Relaxed structures from a DFT study of Co on Be's site in BeO (P63mc)

They can include metastable forms and reference structures, such as a clean host or a free molecule. Learned potentials proposed many of the starting structures, and made any amorphous part.

A periodic cell (Be51CoO52, charge -3), relaxed in r2SCAN with forces of up to 0.18 eV/Å left:
104
Lattice="6.7271 6.991 0 -2.6908 9.3213 0 4.0363 2.3303 8.741" pbc="T T T"
Be 4.143 8.569 0.008
Be -0.151 10.904 0.027
Co 0.009 1.902 0.15
Be 1.245 3.579 0.075
Be 5.484 10.559 0.084
O 4.04 3.874 1.653
O 1.414 3.959 1.734
O 0.001 6.225 1.658
O 2.701 6.241 1.655
O 5.36 6.199 1.652
O -1.328 8.525 1.651
O 1.342 8.552 1.652
O 4.026 8.553 1.684
O 0.008 10.866 1.695
O 2.687 10.877 1.658
O 5.316 10.955 1.739
O 4.024 13.229 1.657
Be 6.728 10.016 1.827
O 6.73 8.395 1.98
Be 2.675 3.11 2.204
Be 4.025 5.432 2.167
Be 1.346 5.455 2.181
Be 0.004 7.761 2.171
Be 2.693 7.786 2.17
Be 5.367 7.753 2.222
Be -1.336 10.069 2.233
Be 1.346 10.103 2.176
Be 4.051 10.111 2.207
Be 2.696 12.43 2.172
Be 5.38 12.449 2.192
Be 4.035 14.776 2.163
O 2.693 3.094 3.85
O 4.028 5.43 3.821
O 1.328 5.455 3.833
O 0.004 7.768 3.837
O 2.678 7.784 3.823
O 1.357 10.093 3.834
O 2.698 12.425 3.825
O 4.047 14.765 3.812
O 8.114 7.738 3.902
O 5.333 7.755 3.884
O 4.032 10.095 3.86
O 6.721 10.11 3.936
O 5.38 12.451 3.856
Be 2.66 6.229 4.331
Be 5.395 6.225 4.346
Be 6.724 8.566 4.344
Be 1.313 3.878 4.361
Be 4.029 3.869 4.359
Be 1.345 8.545 4.377
Be 4.028 8.54 4.397
Be 0.007 10.864 4.39
Be 2.697 10.865 4.373
Be 5.406 10.869 4.373
Be 4.041 13.213 4.368
Be 6.723 13.208 4.379
Be 5.391 15.534 4.39
O 2.642 6.242 5.921
O 5.438 6.224 5.933
O 4.039 3.875 5.973
O 1.337 8.544 6.017
O 4.032 8.537 6.029
O 6.737 8.546 6.035
O 9.428 8.527 6.011
O 2.687 10.85 5.995
O 5.367 10.886 6.043
O 8.074 10.897 6.011
O 4.039 13.214 5.994
O 6.715 13.212 6.022
O 5.392 15.524 6.026
Be 4.037 5.482 6.395
Be 2.683 3.106 6.571
Be 2.695 7.752 6.603
Be 5.392 7.753 6.599
Be 8.069 7.769 6.564
Be 1.345 10.097 6.563
Be 4.037 10.089 6.578
Be 6.736 10.106 6.572
Be 2.694 12.417 6.563
Be 5.366 12.434 6.588
Be 8.08 12.438 6.551
Be 4.03 14.76 6.554
Be 6.73 14.757 6.568
O 4.03 5.786 7.841
O 9.262 9.965 8.114
O 2.84 12.285 8.101
O 6.757 5.432 8.174
O 8.058 7.728 8.207
O 5.407 7.836 8.204
O 2.666 7.856 8.199
O 4.053 10.08 8.21
O 6.716 10.12 8.214
O 5.405 12.44 8.216
O 8.048 12.441 8.178
O 6.728 14.763 8.209
O 8.059 17.09 8.202
Be 4.043 8.512 8.714
Be 6.711 8.556 8.721
Be 9.404 8.552 8.723
Be 2.699 10.874 8.719
Be 5.385 10.887 8.72
Be 6.733 13.201 8.731
Be 5.361 15.523 8.731
Be 8.09 15.535 8.735

A periodic cell (Be51CoO52, charge +2, net moment 5 μB), relaxed in HSE06:
104
Lattice="6.7271 6.991 0 -2.6908 9.3213 0 4.0363 2.3303 8.741" pbc="T T T"
Be 1.43 3.962 0.027
Be 5.347 6.104 0.027
Be 0.006 6.21 0.004
Be 2.69 6.224 0.005
Be -1.321 8.431 0.026
Be 1.336 8.539 0.004
Be 3.924 8.579 0.026
Be 0.112 10.901 0.027
Be 2.695 10.886 0.005
Be 5.303 10.958 0.025
Be 1.352 13.195 0.005
Be 4.024 13.203 0.005
O 0 6.214 1.649
O -1.344 8.543 1.648
O 1.342 8.544 1.649
O 4.032 8.545 1.648
O 5.383 10.881 1.648
O 1.346 3.886 1.652
O 4.032 3.879 1.655
O 2.692 6.216 1.653
O 5.374 6.213 1.651
O 6.727 8.545 1.726
O 0.003 10.872 1.652
O 2.696 10.875 1.651
O 4.032 13.21 1.651
Be 2.698 3.109 2.201
Be 4.019 5.425 2.195
Be 1.347 5.458 2.194
Be 5.291 7.719 2.246
Be 0.013 7.755 2.198
Be 2.672 7.765 2.196
Be -1.26 10.045 2.245
Be 1.366 10.089 2.194
Be 4.031 10.104 2.201
Be 6.725 10.201 2.245
Be 2.692 12.428 2.189
Be 5.379 12.449 2.195
Be 4.035 14.75 2.2
O 2.69 3.106 3.846
O 1.344 5.44 3.831
O 4.035 5.435 3.845
O -0.001 7.767 3.836
O 2.689 7.77 3.833
O 5.376 7.766 3.842
O 8.076 7.762 3.842
O 1.345 10.095 3.831
O 4.038 10.096 3.835
O 6.725 10.105 3.842
O 2.689 12.428 3.844
O 5.382 12.429 3.833
O 4.038 14.761 3.833
Be 4.038 3.882 4.339
Be 1.341 3.898 4.364
Be 2.679 6.224 4.355
Be 5.391 6.211 4.364
Be 1.341 8.542 4.37
Be 4.025 8.549 4.379
Be 6.727 8.546 4.378
Be 0.008 10.864 4.364
Be 2.69 10.863 4.353
Be 5.37 10.883 4.379
Be 4.046 13.208 4.353
Be 6.726 13.208 4.37
Be 5.385 15.522 4.38
O 2.684 6.223 6.009
O 5.39 6.219 6.012
O 1.341 8.548 6.021
O 4.036 8.542 6.022
O 6.728 8.547 6.019
O 9.414 8.535 6.012
O 2.69 10.865 6.009
O 5.376 10.877 6.022
O 8.063 10.881 6.012
O 4.046 13.207 6.009
O 6.73 13.207 6.021
O 5.38 15.531 6.024
O 4.035 3.884 6.061
Be 2.648 3.084 6.433
Be 4.035 5.486 6.431
Be 2.732 12.404 6.428
Be 2.684 7.783 6.544
Be 5.385 7.78 6.545
Be 8.062 7.755 6.546
Be 1.343 10.089 6.54
Be 4.042 10.088 6.545
Be 6.712 10.098 6.545
Be 5.396 12.427 6.545
Be 8.066 12.437 6.54
Be 4.044 14.758 6.542
Be 6.728 14.758 6.551
O 6.723 5.428 8.211
O 4.038 5.569 8.166
O 8.058 7.749 8.207
O 2.68 7.788 8.205
O 5.391 7.78 8.204
O 9.302 10.033 8.166
O 4.041 10.083 8.203
O 6.709 10.098 8.203
O 2.802 12.364 8.165
O 5.404 12.426 8.206
O 8.082 12.429 8.21
O 6.726 14.759 8.21
O 8.066 17.097 8.21
Co 4.035 3.884 8.695

A periodic cell (Be51CoO52, charge +3, net moment 4 μB), relaxed in DD-RSH-CAM:
104
Lattice="6.7271 6.991 0 -2.6908 9.3213 0 4.0363 2.3303 8.741" pbc="T T T"
Be 1.393 3.96 0.001
Be 5.326 6.114 0.009
Be -1.299 8.436 0.016
Be 1.336 8.539 0.002
Be 3.92 8.566 0.021
Be 0.118 10.876 0.017
Be 5.334 10.957 0.009
O 1.333 3.887 1.649
O 2.69 6.231 1.643
O 5.368 6.211 1.647
O 2.71 10.871 1.647
O 4.035 13.219 1.643
O 4.023 3.876 1.724
O 0.004 6.211 1.655
O 6.731 8.257 1.671
O -1.34 8.525 1.652
O 1.339 8.548 1.655
O 4.027 8.549 1.658
O 0.005 10.863 1.655
O 5.386 10.89 1.656
Be 2.74 12.399 2.144
Be 2.648 3.074 2.165
Be 1.368 5.503 2.193
Be 4.008 5.47 2.151
Be 0.026 7.749 2.206
Be 2.662 7.783 2.199
Be 1.379 10.088 2.193
Be 4.034 10.098 2.211
Be 5.363 12.492 2.195
Be 4.032 14.75 2.203
Be 5.224 7.692 2.274
Be -1.195 9.998 2.274
Be 6.718 10.515 2.338
O 2.687 3.104 3.83
Be 4.041 3.882 3.805
O 1.349 5.441 3.828
O 4.035 5.438 3.822
O -0.002 7.766 3.84
O 2.685 7.772 3.837
O 5.367 7.762 3.849
O 8.088 7.76 3.849
O 1.346 10.099 3.832
O 4.036 10.1 3.841
O 6.728 10.114 3.827
O 2.696 12.427 3.822
O 5.38 12.433 3.83
O 4.035 14.761 3.833
Be 1.357 3.91 4.381
Be 2.679 6.231 4.362
Be 5.396 6.208 4.378
Be 1.339 8.544 4.374
Be 4.02 8.549 4.389
Be 6.728 8.536 4.373
Be 0.015 10.857 4.376
Be 2.685 10.858 4.357
Be 5.349 10.889 4.396
Be 4.048 13.218 4.359
Be 6.727 13.213 4.375
Be 5.386 15.518 4.39
O 2.682 6.233 6.007
O 5.391 6.224 6.016
O 4.035 8.542 6.024
O 9.405 8.532 6.014
O 1.339 8.556 6.024
O 6.731 8.553 6.013
O 2.697 10.86 6.005
O 5.371 10.88 6.022
O 8.053 10.883 6.006
O 4.057 13.205 6.007
O 6.739 13.212 6.02
O 5.375 15.523 6.029
O 4.033 3.882 6.36
Be 4.032 5.638 6.544
Be 8.05 7.735 6.547
Be 5.393 7.796 6.545
Be 9.236 10.001 6.53
Be 1.342 10.09 6.547
Be 6.691 10.101 6.549
Be 2.871 12.326 6.523
Be 2.674 7.801 6.551
Be 4.048 10.072 6.553
Be 5.423 12.431 6.551
Be 8.067 12.446 6.553
Be 4.047 14.756 6.554
Be 6.73 14.762 6.558
O 6.719 5.422 8.229
O 4.037 5.608 8.176
O 8.046 7.729 8.215
O 2.673 7.801 8.207
O 5.396 7.787 8.201
O 9.225 10.007 8.166
O 4.048 10.068 8.206
O 6.692 10.103 8.2
O 2.879 12.336 8.164
O 5.426 12.427 8.206
O 8.094 12.428 8.214
O 6.722 14.764 8.223
O 8.064 17.119 8.211
Co 4.036 3.822 8.55
Be 4.045 8.538 8.737
Be 6.716 8.56 8.729
Be 6.746 13.208 8.736
Be 5.377 15.518 8.733
Be 8.061 15.547 8.73

A periodic cell (Be51CoO52, charge +1, net moment 4 μB), relaxed in DD-RSH-CAM:
104
Lattice="6.7271 6.991 0 -2.6908 9.3213 0 4.0363 2.3303 8.741" pbc="T T T"
Be 1.396 3.958 0.01
Be 5.332 6.132 0.011
Be 0.006 6.217 0
Be 2.687 6.22 0.002
Be -1.309 8.475 0.003
Be 1.339 8.539 0
Be 3.947 8.547 0.009
Be 0.083 10.87 0.006
Be 2.703 10.881 0.003
Be 5.342 10.958 0.008
Be 1.342 13.188 0.003
Be 4.024 13.215 0.003
O -0.001 6.215 1.649
O -1.346 8.548 1.645
O 1.343 8.544 1.648
O 4.034 8.543 1.648
O 5.385 10.881 1.648
O 1.345 3.886 1.654
O 4.032 3.878 1.655
O 2.692 6.216 1.654
O 5.373 6.213 1.654
O -0.002 10.871 1.65
O 2.696 10.876 1.652
O 4.032 13.209 1.652
O 6.719 8.547 1.769
Be 2.694 3.107 2.194
Be 1.345 5.449 2.189
Be 4.025 5.427 2.194
Be 5.338 7.747 2.24
Be 0.005 7.763 2.19
Be 2.68 7.766 2.19
Be -1.314 10.076 2.234
Be 1.355 10.092 2.187
Be 4.035 10.102 2.191
Be 6.724 10.144 2.24
Be 2.689 12.429 2.189
Be 5.381 12.442 2.19
Be 4.034 14.757 2.189
O 2.691 3.106 3.849
O 1.345 5.44 3.831
O 4.035 5.431 3.849
O -0.001 7.767 3.834
O 2.689 7.77 3.833
O 1.346 10.095 3.829
O 4.039 10.096 3.832
O 2.687 12.429 3.846
O 5.382 12.43 3.833
O 4.038 14.761 3.83
O 5.371 7.763 3.853
O 8.078 7.761 3.85
O 6.725 10.109 3.853
Be 1.339 3.895 4.367
Be 4.036 3.881 4.365
Be 2.682 6.222 4.357
Be 5.389 6.213 4.367
Be 1.342 8.544 4.366
Be 4.028 8.546 4.377
Be 6.727 8.545 4.378
Be 0.004 10.863 4.366
Be 2.691 10.864 4.356
Be 5.374 10.882 4.376
Be 4.044 13.209 4.357
Be 6.728 13.208 4.366
Be 5.384 15.527 4.376
O 2.685 6.228 6.005
O 5.393 6.222 6.008
O 1.34 8.549 6.018
O 4.035 8.542 6.021
O 6.73 8.548 6.022
O 9.412 8.531 6.008
O 2.692 10.859 6.003
O 5.376 10.877 6.021
O 8.061 10.88 6.011
O 4.053 13.207 6.003
O 6.735 13.206 6.019
O 5.381 15.527 6.022
O 4.034 3.885 6.09
Be 2.634 3.072 6.485
Be 4.038 5.504 6.481
Be 2.682 7.785 6.547
Be 5.387 7.78 6.548
Be 8.063 7.751 6.548
Be 1.342 10.093 6.543
Be 4.041 10.088 6.547
Be 6.712 10.099 6.548
Be 2.75 12.393 6.489
Be 5.399 12.428 6.547
Be 8.074 12.434 6.543
Be 4.042 14.755 6.544
Be 6.728 14.757 6.552
O 2.838 12.344 8.143
O 6.719 5.423 8.209
O 4.052 5.622 8.159
O 8.049 7.732 8.206
O 2.674 7.802 8.205
O 5.395 7.793 8.204
O 9.264 9.992 8.162
O 4.047 10.078 8.202
O 6.701 10.098 8.204
O 5.419 12.426 8.205
O 8.094 12.425 8.209
O 6.728 14.757 8.209
O 8.065 17.101 8.208
Co 4.016 3.894 8.665

A periodic cell (Be51CoO52, net moment 3 μB), relaxed in DD-RSH-CAM with forces of up to 0.20 eV/Å left:
104
Lattice="6.7271 6.991 0 -2.6908 9.3213 0 4.0363 2.3303 8.741" pbc="T T T"
O -0.002 6.214 1.647
O 1.341 8.544 1.646
O 4.039 8.544 1.647
O -1.347 8.55 1.645
O 2.695 10.877 1.65
O 5.388 10.878 1.648
O 1.343 3.881 1.651
O 4.032 3.878 1.653
O 2.692 6.215 1.652
O 5.375 6.217 1.651
O -0.003 10.869 1.651
O 4.029 13.211 1.65
O 6.726 8.544 1.868
Be 2.689 3.103 2.188
Be 1.344 5.44 2.18
Be 4.032 5.432 2.189
Be -0.001 7.767 2.182
Be 2.688 7.77 2.18
Be 5.366 7.761 2.243
Be -1.334 10.088 2.245
Be 1.349 10.094 2.182
Be 4.042 10.099 2.18
Be 6.726 10.114 2.244
Be 2.689 12.429 2.188
Be 5.38 12.434 2.182
Be 4.035 14.764 2.181
O 2.688 3.105 3.845
O 1.346 5.443 3.824
O 4.032 5.429 3.844
O 0.002 7.764 3.832
O 2.687 7.771 3.827
O 1.349 10.096 3.826
O 4.043 10.094 3.829
O 2.687 12.429 3.843
O 5.383 12.431 3.829
O 4.036 14.763 3.828
O 5.359 7.758 3.872
O 8.088 7.753 3.874
O 6.724 10.121 3.873
Be 1.34 3.897 4.374
Be 4.033 3.88 4.386
Be 2.684 6.222 4.361
Be 5.382 6.211 4.373
Be 1.343 8.545 4.365
Be 4.027 8.543 4.381
Be 6.725 8.546 4.371
Be 0.006 10.865 4.373
Be 2.695 10.864 4.356
Be 5.375 10.883 4.38
Be 4.042 13.21 4.356
Be 6.729 13.206 4.365
Be 5.385 15.526 4.378
O 2.678 6.231 5.998
O 5.399 6.22 6.005
O 1.336 8.548 6.015
O 4.034 8.542 6.024
O 6.731 8.549 6.021
O 9.415 8.527 6.004
O 2.69 10.855 5.994
O 5.371 10.88 6.023
O 8.058 10.887 6.006
O 4.054 13.21 5.994
O 6.731 13.208 6.015
O 5.381 15.526 6.022
O 4.035 3.883 6.077
Be 2.634 3.074 6.529
Be 4.037 5.502 6.525
Be 1.342 10.099 6.546
Be 2.747 12.395 6.521
Be 8.074 12.434 6.544
Be 4.038 14.752 6.55
Be 2.68 7.782 6.55
Be 5.389 7.775 6.551
Be 8.065 7.754 6.554
Be 4.036 10.09 6.553
Be 6.715 10.101 6.551
Be 5.394 12.431 6.552
Be 6.726 14.758 6.555
O 4.035 5.678 8.129
O 9.209 9.979 8.132
O 2.898 12.307 8.127
O 6.713 5.416 8.207
O 8.042 7.719 8.207
O 2.664 7.816 8.203
O 5.403 7.8 8.203
O 4.053 10.063 8.201
O 6.687 10.101 8.202
O 5.438 12.428 8.206
O 8.096 12.429 8.202
O 6.727 14.759 8.209
O 8.061 17.109 8.205
Co 4.036 3.883 8.709
Be 5.395 6.274 8.73
Be 4.043 8.542 8.734
Be 9.359 8.503 8.73
Be 6.725 8.553 8.736
Be 2.735 10.832 8.727
Be 5.374 10.87 8.733
Be 8.012 10.859 8.729
Be 4.1 13.177 8.73
Be 6.753 13.206 8.738
Be 9.409 13.276 8.73
Be 5.368 15.512 8.739
Be 8.06 15.557 8.739

A periodic cell (Be51CoO52, charge -1, net moment 2 μB), relaxed in DD-RSH-CAM:
104
Lattice="6.7271 6.991 0 -2.6908 9.3213 0 4.0363 2.3303 8.741" pbc="T T T"
O 1.341 8.544 1.65
O 1.348 3.888 1.656
O 4.033 3.873 1.654
O 0 6.211 1.651
O 2.695 6.217 1.655
O 5.372 6.207 1.661
O -1.344 8.538 1.655
O 4.033 8.544 1.651
O 0.003 10.868 1.656
O 2.699 10.874 1.652
O 5.384 10.883 1.651
O 4.029 13.209 1.654
O 6.725 8.543 1.929
Be 2.685 3.099 2.184
Be 1.346 5.436 2.18
Be 4.036 5.431 2.187
Be -0.004 7.768 2.179
Be 2.693 7.771 2.18
Be 5.389 7.77 2.219
Be -1.358 10.098 2.216
Be 1.345 10.096 2.178
Be 4.047 10.093 2.176
Be 6.728 10.088 2.223
Be 2.688 12.427 2.186
Be 5.381 12.429 2.181
Be 4.034 14.767 2.178
O 2.688 3.103 3.845
O 1.346 5.443 3.828
O 4.032 5.429 3.844
O 0.002 7.762 3.834
O 2.687 7.772 3.83
O 1.351 10.092 3.825
O 4.043 10.093 3.832
O 2.687 12.426 3.84
O 5.381 12.432 3.832
O 4.038 14.762 3.829
O 8.094 7.748 3.876
O 5.355 7.754 3.878
O 6.724 10.127 3.88
Be 1.339 3.893 4.376
Be 4.031 3.88 4.395
Be 2.685 6.22 4.36
Be 5.383 6.214 4.373
Be 1.343 8.543 4.364
Be 4.033 8.539 4.381
Be 6.728 8.545 4.359
Be 0.003 10.861 4.373
Be 2.693 10.864 4.361
Be 5.379 10.881 4.38
Be 4.039 13.21 4.361
Be 6.728 13.204 4.365
Be 5.385 15.531 4.377
O 2.674 6.235 5.989
O 5.405 6.223 5.999
O 1.336 8.545 6.011
O 4.033 8.54 6.027
O 9.417 8.522 5.999
O 6.734 8.552 6.023
O 2.689 10.848 5.99
O 5.368 10.881 6.025
O 8.057 10.89 6.004
O 4.057 13.209 5.991
O 6.732 13.207 6.013
O 5.384 15.52 6.021
O 4.034 3.887 6.064
Be 4.039 5.511 6.544
Be 1.34 10.1 6.548
Be 8.08 12.431 6.548
Be 2.679 7.78 6.557
Be 5.394 7.775 6.557
Be 8.069 7.753 6.557
Be 4.032 10.09 6.564
Be 6.718 10.104 6.557
Be 9.365 10.062 6.56
Be 2.74 12.395 6.553
Be 5.391 12.431 6.56
Be 4.035 14.749 6.55
Be 6.726 14.755 6.556
O 4.039 5.784 8.1
O 9.15 9.926 8.114
O 2.948 12.267 8.107
O 6.718 5.419 8.198
O 8.042 7.706 8.206
O 2.653 7.829 8.204
O 5.417 7.814 8.206
O 4.053 10.055 8.205
O 6.68 10.104 8.204
O 5.442 12.43 8.206
O 8.096 12.431 8.198
O 6.727 14.755 8.207
O 8.059 17.095 8.196
Co 4.023 3.934 8.672
Be 5.387 6.266 8.728
Be 4.045 8.545 8.731
Be 9.378 8.523 8.732
Be 6.733 8.554 8.733
Be 8.038 10.844 8.724
Be 2.714 10.862 8.728
Be 5.371 10.87 8.73
Be 4.06 13.17 8.728
Be 6.752 13.2 8.736
Be 9.421 13.274 8.726
Be 5.364 15.511 8.736
Be 8.058 15.561 8.737

A periodic cell (Be51CoO52, charge -2, net moment 1 μB), relaxed in DD-RSH-CAM with forces of up to 0.12 eV/Å left:
104
Lattice="6.7271 6.991 0 -2.6908 9.3213 0 4.0363 2.3303 8.741" pbc="T T T"
Co 0.183 1.661 0.008
Be 1.303 3.612 0.055
Be -0.291 10.989 0.07
O 1.349 3.905 1.724
O 4.034 3.88 1.66
O -0.002 6.21 1.661
O 2.698 6.22 1.663
O 5.372 6.212 1.665
O -1.344 8.54 1.658
O 1.341 8.542 1.655
O 4.028 8.547 1.661
O 0.018 10.871 1.72
O 2.701 10.879 1.661
O 5.381 10.885 1.661
O 4.029 13.213 1.661
O 6.689 8.53 1.99
Be 2.682 3.103 2.21
Be 1.347 5.439 2.183
Be 4.036 5.433 2.186
Be -0.003 7.769 2.175
Be 2.689 7.774 2.174
Be 5.368 7.764 2.238
Be -1.365 10.114 2.224
Be 1.346 10.098 2.174
Be 4.049 10.095 2.177
Be 6.73 10.082 2.227
Be 2.686 12.429 2.185
Be 5.383 12.427 2.182
Be 4.034 14.773 2.18
O 1.338 5.45 3.839
O 4.029 5.431 3.845
O 0.002 7.764 3.835
O 2.684 7.775 3.831
O 1.355 10.088 3.834
O 4.046 10.092 3.835
O 2.691 12.425 3.84
O 5.381 12.432 3.834
O 4.039 14.764 3.832
O 2.693 3.109 3.865
O 5.341 7.748 3.898
O 8.097 7.753 3.893
O 6.723 10.131 3.901
Be 1.34 3.897 4.39
Be 4.034 3.883 4.398
Be 2.675 6.224 4.359
Be 5.379 6.212 4.386
Be 1.344 8.544 4.367
Be 4.028 8.538 4.394
Be 6.722 8.546 4.368
Be 0.009 10.867 4.383
Be 2.695 10.856 4.357
Be 5.38 10.88 4.393
Be 4.043 13.21 4.365
Be 6.724 13.207 4.375
Be 5.39 15.537 4.378
O 4.046 3.889 6.042
O 2.656 6.24 5.972
O 5.403 6.216 6.001
O 1.335 8.546 6.013
O 4.03 8.533 6.033
O 6.736 8.547 6.033
O 9.426 8.536 6.012
O 2.691 10.83 5.972
O 5.37 10.873 6.032
O 8.063 10.893 6.019
O 4.057 13.211 5.984
O 6.724 13.212 6.016
O 5.397 15.535 6.009
Be 4.019 5.505 6.536
Be 2.744 12.378 6.528
Be 4.053 14.758 6.547
Be 2.673 3.1 6.581
Be 2.678 7.777 6.565
Be 5.394 7.757 6.601
Be 8.077 7.767 6.565
Be 1.343 10.1 6.552
Be 4.038 10.081 6.572
Be 6.724 10.1 6.573
Be 5.379 12.432 6.602
Be 8.069 12.437 6.557
Be 6.725 14.758 6.561
O 2.953 12.173 8.047
O 6.807 5.471 8.147
O 3.942 5.791 8.054
O 9.236 9.999 8.139
O 8.071 7.743 8.211
O 2.64 7.836 8.209
O 5.411 7.806 8.209
O 4.068 10.028 8.21
O 6.707 10.098 8.212
O 5.463 12.404 8.199
O 8.073 12.441 8.198
O 6.738 14.761 8.208
O 8.06 17.089 8.198
Be 4.068 8.512 8.73
Be 6.715 8.535 8.73
Be 9.399 8.565 8.728
Be 2.729 10.82 8.72
Be 5.381 10.891 8.722
Be 8.072 10.86 8.726
Be 6.718 13.19 8.731
Be 9.385 13.266 8.723
Be 5.387 15.532 8.727
Be 8.056 15.561 8.739

A periodic cell (Be51CoO52, charge -3), relaxed in DD-RSH-CAM with forces of up to 0.18 eV/Å left:
104
Lattice="6.7271 6.991 0 -2.6908 9.3213 0 4.0363 2.3303 8.741" pbc="T T T"
Be 5.461 10.734 0.018
Be 1.227 3.63 0.06
Co 0.003 1.928 0.164
Be -0.574 11.109 0.179
O 4.041 3.868 1.661
O 0.001 6.231 1.665
O 2.704 6.247 1.667
O 5.361 6.184 1.663
O -1.329 8.523 1.662
O 1.343 8.555 1.654
O 4.033 8.553 1.67
O -0.026 10.879 1.731
O 2.694 10.872 1.662
O 5.349 10.934 1.71
O 4.032 13.214 1.66
O 1.42 3.999 1.78
Be 6.788 10.014 1.802
O 6.704 8.371 1.975
Be 2.671 3.126 2.234
Be 4.026 5.423 2.176
Be 1.35 5.477 2.212
Be 0.005 7.769 2.176
Be 2.694 7.795 2.174
Be 1.332 10.113 2.155
Be 4.063 10.111 2.197
Be 2.696 12.421 2.177
Be 5.39 12.433 2.199
Be 4.04 14.761 2.172
Be 5.353 7.732 2.251
Be -1.354 10.061 2.274
O 4.03 5.428 3.828
O 0.006 7.77 3.845
O 2.681 7.788 3.825
O 1.354 10.096 3.839
O 2.701 12.42 3.832
O 4.051 14.759 3.822
O 2.697 3.096 3.877
O 1.333 5.466 3.854
O 5.331 7.747 3.894
O 8.105 7.736 3.92
O 4.039 10.091 3.852
O 5.388 12.44 3.857
O 6.731 10.097 3.972
Be 2.663 6.234 4.337
Be 1.316 3.88 4.378
Be 4.037 3.867 4.374
Be 5.398 6.215 4.355
Be 4.029 8.541 4.397
Be 1.345 8.551 4.375
Be 6.722 8.562 4.373
Be 0.009 10.864 4.399
Be 2.701 10.861 4.37
Be 5.413 10.858 4.383
Be 4.05 13.203 4.376
Be 6.727 13.209 4.389
Be 5.393 15.526 4.399
O 5.438 6.218 5.939
O 2.643 6.25 5.92
O 4.046 3.87 5.987
O 1.341 8.549 6.022
O 4.033 8.532 6.032
O 9.428 8.533 6.031
O 2.693 10.842 5.994
O 5.371 10.865 6.037
O 8.079 10.89 6.031
O 4.056 13.208 5.997
O 6.732 13.215 6.022
O 5.396 15.519 6.032
O 6.738 8.53 6.051
Be 4.036 5.486 6.374
Be 2.689 3.109 6.588
Be 5.392 7.745 6.6
Be 2.693 7.76 6.588
Be 8.074 7.758 6.575
Be 1.35 10.098 6.569
Be 4.044 10.086 6.575
Be 6.732 10.093 6.569
Be 2.728 12.404 6.562
Be 5.392 12.417 6.614
Be 8.086 12.435 6.55
Be 4.038 14.744 6.565
Be 6.732 14.752 6.572
O 3.991 5.767 7.822
O 2.87 12.257 8.089
O 6.741 5.46 8.175
O 8.071 7.73 8.217
O 2.667 7.831 8.208
O 5.396 7.823 8.211
O 9.284 10.016 8.16
O 4.061 10.065 8.208
O 6.729 10.08 8.217
O 5.543 12.358 8.17
O 8.104 12.428 8.191
O 6.735 14.757 8.211
O 8.063 17.09 8.209
Be 4.049 8.526 8.723
Be 6.712 8.533 8.735
Be 9.404 8.559 8.733
Be 2.727 10.866 8.72
Be 5.398 10.898 8.711
Be 8.093 10.865 8.731
Be 6.742 13.176 8.723
Be 5.359 15.504 8.737
Be 8.083 15.537 8.739

A periodic cell (Be51CoO52, charge +3), relaxed in DD-RSH-CAM:
104
Lattice="6.7271 6.991 0 -2.6908 9.3213 0 4.0363 2.3303 8.741" pbc="T T T"
Be 0.004 6.204 0.02
Be 2.687 6.239 0.014
Be 1.319 8.543 0.021
Be 2.675 10.89 0.009
Be 1.361 13.208 0.011
Be 4.025 13.191 0.009
Be 1.477 3.984 0.073
Be 5.368 6.06 0.073
Be -1.339 8.373 0.081
Be 3.874 8.622 0.081
Be 0.14 10.943 0.073
Be 5.241 10.969 0.081
O 6.719 8.549 1.515
O 1.348 3.897 1.659
O 4.03 3.888 1.694
O -0.003 6.215 1.66
O 2.683 6.227 1.656
O 5.374 6.208 1.66
O -1.351 8.53 1.664
O 1.334 8.548 1.66
O 4.014 8.554 1.665
O 0.004 10.88 1.66
O 2.687 10.874 1.654
O 5.363 10.888 1.665
O 4.035 13.208 1.654
Be 2.664 3.098 2.183
Be 1.338 5.467 2.21
Be 4.013 5.472 2.172
Be 5.319 7.747 2.195
Be 0.011 7.757 2.217
Be 2.662 7.772 2.215
Be -1.299 10.06 2.194
Be 1.358 10.085 2.21
Be 4.02 10.106 2.225
Be 6.714 10.168 2.195
Be 2.72 12.41 2.161
Be 5.382 12.451 2.215
Be 4.035 14.746 2.22
O 2.689 3.112 3.84
O 1.338 5.442 3.843
O 4.03 5.439 3.84
O -0.006 7.77 3.85
O 2.684 7.768 3.848
O 5.383 7.773 3.811
O 8.064 7.775 3.811
O 1.34 10.099 3.843
O 4.027 10.102 3.848
O 6.723 10.097 3.811
O 2.685 12.431 3.84
O 5.374 12.434 3.847
O 4.031 14.761 3.844
Be 4.036 3.887 3.942
Be 1.324 3.901 4.359
Be 2.665 6.227 4.366
Be 5.396 6.225 4.359
Be 1.337 8.542 4.38
Be 4.027 8.548 4.374
Be 6.723 8.55 4.364
Be -0.002 10.858 4.358
Be 2.682 10.859 4.367
Be 5.369 10.881 4.374
Be 4.046 13.217 4.367
Be 6.718 13.213 4.381
Be 5.381 15.536 4.373
O 2.684 6.217 6.022
O 5.378 6.219 6.017
O 4.033 8.543 6.027
O 9.409 8.546 6.017
O 1.339 8.551 6.034
O 6.724 8.55 6.02
O 2.683 10.879 6.024
O 5.374 10.879 6.027
O 8.063 10.879 6.016
O 4.029 13.21 6.025
O 6.724 13.209 6.034
O 5.373 15.54 6.028
Be 2.604 3.065 6.466
O 4.028 3.888 6.525
Be 4.031 5.532 6.469
Be 2.681 7.786 6.547
Be 5.382 7.788 6.544
Be 8.055 7.76 6.544
Be 1.339 10.09 6.542
Be 4.04 10.087 6.546
Be 6.703 10.1 6.545
Be 2.762 12.387 6.473
Be 5.392 12.428 6.547
Be 8.057 12.439 6.543
Be 4.042 14.768 6.54
Be 6.722 14.763 6.553
O 6.73 5.444 8.232
O 4.033 5.534 8.214
O 2.684 7.768 8.217
O 5.386 7.772 8.213
O 8.068 7.769 8.223
O 4.024 10.091 8.216
O 6.714 10.108 8.214
O 9.332 10.054 8.213
O 2.76 12.392 8.216
O 5.375 12.432 8.218
O 8.065 12.433 8.225
O 6.719 14.763 8.226
O 8.065 17.088 8.225
Co 4.026 3.889 8.464
